DFT-PBEsol predicts that a (010)-oriented surface of Sb₄AsPS₄ (space group Cm, No. 8) (thickness t = 5.9 Å) has a mean distance to the nearest neighbour of 2.390 Å, a distance between the film's outermost nuclei of 4.546 Å and a shortest distance between two atoms of 2.165 Å. DFT-r2SCAN predicts that sodium-site magnesium in B1 NaH (1/16 substitution) has a substitution energy of 1.80 eV. DFT-r2SCAN predicts that a (11-20)-oriented surface of ordered AlP₀.₅As₀.₅ (space group R-3m, No. 166) (thickness t = 5.5 Å) has a work function of 4.74 eV. DFT (LDA) predicts that the (11-20) surface of CaZn2Sb2 (space group P-3m1) (4.4 Å film) has an electron affinity of 3.28 eV. DFT-PBE predicts that NbGa₃ (space group Fmmm, No. 69) has a lattice constant a of 5.408 Å, a lattice constant b of 5.409 Å, a lattice constant c of 8.797 Å, a density of 7.797 g/cm³, a mean distance to the nearest neighbour of 2.704 Å and a mean distance from Ga to its 12 nearest neighbours of 2.844 Å. DFT-PBE predicts that a neutral Na vacancy (site 3 of 3) in Na3GdBr6 (space group R3) (30-atom cell, from the pure elements) has a formation energy of 4.27 eV. PBE0@PBE predicts that a sheet of HfSSe (space group P3m1, No. 156) (5L) (remark: doubtful: the k-mesh, or the interpolation on it, may be too coarse) has a calculated band gap of 1.99 eV. SevenNet-l3i5 (machine-learned potential) gives LaSc₂BiO₆ (space group R3, No. 146) a shear modulus (Hill average) of 58.09 GPa, a Young's modulus (Hill average) of 149.0 GPa, an elastic constant C11 of 231.8 GPa, an elastic constant C12 of 111.3 GPa, an elastic constant C13 of 65.29 GPa and an elastic constant C33 of 135.8 GPa. DFT-PBEsol gives a (10-10)-oriented surface of 2H-LiNbS₂ (thickness t = 8.7 Å) a work function of 4.44 eV. DFT-HSE06 predicts that a neutral selenium vacancy in B₂CSe (space group R3m, No. 160) (28-atom host supercell) has a calculated widest gap near the Fermi level of 2.296 eV and a calculated gap between filled and empty levels of 2.296 eV. DFT-PBEsol predicts that the (110) surface of Mg2SSe (space group P4/mmm) (10.6 Å film) has an ionization potential of 5.52 eV. DFT-PBE predicts that tellurium-site selenium (site 1 of 3) in a sheet of BiSb₃S₃Te₃ (1/6 substitution) has a lattice constant a of 4.124 Å, a lattice constant b of 7.153 Å, a height between the outermost atoms of 7.196 Å, a mean distance from the doped site to its 6 nearest neighbours of 3.035 Å and a change in area per atom of -0.972 %. PBE+D3(BJ) gives aluminum-site silicon in AlBNP (space group P-6m2, No. 187) (1/9 substitution) (remark: doubtful: the moment doesn't fit the electron count, so bands are partly filled on this k-mesh) a net spin moment of the cell of 0.544 μB and a largest spin moment on one atom of 0.021 μB. rVV10 gives a neutral tungsten vacancy (site 4 of 4) in ordered WSe₁.₂₅Te₀.₇₅ (space group Cm, No. 8) (24-atom host supercell) a mean outward shift of the defect site's first shell of neighbours of 0.023 Å and a largest shift of a host atom of 0.385 Å. DFT-PBEsol gives the (10-10) surface of wurtzite ZnTe (space group P63mc) (11.1 Å film) a mean distance to the nearest neighbour of 2.582 Å, a distance between the film's outermost nuclei of 9.126 Å and a shortest distance between two atoms of 2.518 Å. optB88-vdW predicts that aluminum-site zinc (site 2 of 2) in Al₅GaN₆ (space group P31m, No. 157) (doped with 6.67% zinc) has a net spin moment of the cell of 0.927 μB and a largest spin moment on one atom of 0.120 μB. DFT-PBEsol gives a (001)-oriented surface of cotunnite SrF₂ (thickness t = 11.1 Å) a surface energy of 0.54 J/m2. Experiment gives SrF2 (fluorite, Fm-3m) a surface energy of 0.26 J/m² (controlled cleavage). DFT-PBE gives the neutral hydrogen interstitial in AsFe₂SbO₆ (space group R3m, No. 160) (30-atom host supercell) a largest shift of a host atom of 0.277 Å. PW91 predicts that a (010)-oriented surface of ordered MgS₀.₅Te₀.₅ (space group Cm, No. 8) (thickness t = 8.7 Å) has an electron affinity of 3.46 eV. DFT-r2SCAN predicts that SnPb₂SiCGe₃ (space group Amm2, No. 38) has a volume of 24.7 Å³/atom. DFT-PBEsol predicts that a neutral lead vacancy in Pb₂TiNbO₆ (space group P4/mmm, No. 123) (vs. pure elements, 30 atoms/cell) has a formation energy of -0.72 eV. HSE06@PBE predicts that corundum-type In₂S₃ has a calculated band gap of 1.43 eV. Experimentally, In2S3 (β, I41/amd) has a band gap of 2.0 eV. HSE06@PBE predicts that monoclinic InGaO₃ (space group C2/m, No. 12) has a calculated smallest direct gap of 3.106 eV. When InGaO3 (C2/m) is measured, the band gap is 3.3 eV (β-Ga2O3 type, approximate). r2SCAN+D3(BJ) predicts that a (11-20)-oriented surface of In₂AlP₂As (space group P3m1, No. 156) (thickness t = 8.3 Å) has an electron affinity of 3.87 eV. DFT-PBEsol predicts that a (11-20)-oriented surface of Hf₄Al₂CN (space group P-3m1, No. 164) (thickness t = 4.8 Å) has a mean distance to the nearest neighbour of 2.294 Å, a distance between the film's outermost nuclei of 3.109 Å and a shortest distance between two atoms of 2.078 Å. DFT-PBEsol gives a (10-10)-oriented surface of MgSiN₂ (space group R-3m, No. 166) (thickness t = 5.7 Å) a work function of 5.08 eV. revPBE predicts that a (0001) film of TaSi₂ (thickness ~9 Å, Sn replacing the outermost Si atoms) has a work function of 3.68 eV. PET-OMat-S (machine-learned potential) predicts that γ′-AlCo₃ has a shear modulus (Hill average) of 43.21 GPa, a Young's modulus (Hill average) of 119.6 GPa, an energy of mixing from Al and Co in the Fm-3m structure of -194.0 meV/atom, a Poisson's ratio (Hill average) of 0.384, a longitudinal speed of sound in a polycrystal of 5.552 km/s and a transverse speed of sound in a polycrystal of 2.413 km/s. PBE+D3(BJ) predicts that a sheet of BiSbSeTe₂ (space group R3m, No. 160) (2L) (remark: doubtful) has an electron affinity of 4.43 eV. DFT (LDA) predicts that a neutral scandium vacancy (site 2 of 2) in ordered Sc₀.₅In₀.₅N (space group P-1, No. 2) (24-atom host supercell) (remark: doubtful: the moment doesn't fit the electron count, so bands are partly filled on this k-mesh) has a net spin moment of the cell of 0.781 μB and a largest spin moment on one atom of 0.143 μB. DFT (LDA) predicts that a neutral nitrogen vacancy (site 2 of 5) in Ga₆N₅P (space group Cm, No. 8) (vs. pure elements, 24 atoms/cell) (remark: doubtful: it includes the strain energy of another functional's geometry) has a formation energy of 3.36 eV. HSEsol gives a (110)-oriented surface of chalcopyrite MgSiAs₂ (thickness t = 10.5 Å) a calculated band gap of 1.60 eV. Measurements on bulk MgSiAs2 (I-42d) find a band gap of 1.83 eV.